compound & space group & case & functional & remark & result & observed \\
\hline
tetragonal zircon bismuth vanadate & I4$_1$/amd & - & r2SCANh & - & V/N 14.2 Å³/atom & volume = 14.63 Å³/atom (diffraction) \\
1T-zirconium ditelluride & - & - & rVV10 & - & formation energy from the elements -0.83 eV atom⁻¹ & formation enthalpy = -294.1 kJ/mol, or -1.016 eV/atom (powder, 298.15 K, fluorine combustion calorimetry) \\
Ba$_3$Ti$_2$O$_7$ & I4/mmm & - & HSE06 hybrid DFT & - & computed minimum vertical gap between the valence and conduction bands 3.43 eV & - \\
Rh4AlSi3 & R3 & - & r2SCAN meta-GGA & - & volumetric mass density 8.30 g cm⁻³; energy relative to competing phases 55 meV atom⁻¹; cohesive energy of the solid 5.79 eV atom⁻¹; electronic DOS g(E$_F$) 0.60 per eV per atom & - \\
Ba$_2$MgH$_6$ & P-3m1 & - & HSE06 hybrid DFT & - & magnetic moment per atom 0.00 μB/atom & - \\
ZrMoAl6 & P4/mmm & (111) surface & r2SCAN+rVV10 & - & E$_{vac}$ − E$_F$ 4.20 eV & - \\
double perovskite Ba$_2$ScTaO$_6$(100) surface & Fm-3m & - & G₀W₀@r2SCAN, with the vacuum from r2SCAN & from the mean of two faces 2.4 eV apart & EA (G0W0, most stable surface) 0.86 eV; G0W0 ionization potential of the most stable surface 6.08 eV & - \\
MgHg$_2$Se$_3$ & Imm2 & temperature: 300, doping: 20 & r2SCAN's bands with HSE06's correction to the gap (with spin-orbit coupling) & - & computed bandgap including spin-orbit coupling (negative if the bands overlap) 0.89 eV & - \\